Calculated properties

- rhombohedral Mo$_3$Se$_3$Cl in R-3: r2SCAN+rVV10 cell volume per atom 21.4 Å³ per atom
- dhcp Nd in P63/mmc: r2SCAN meta-GGA cell volume per atom 35.6 Å³ per atom; vs experiment: volume = 34.18 Å³/atom (diffraction)